Benchmark for Cs2LiLa(BO3)2 (Pbcm)

Volume
- calculated, r²SCAN: 15.95 Å³/atom
- measured: 15.85 Å³/atom (296 K, diffraction)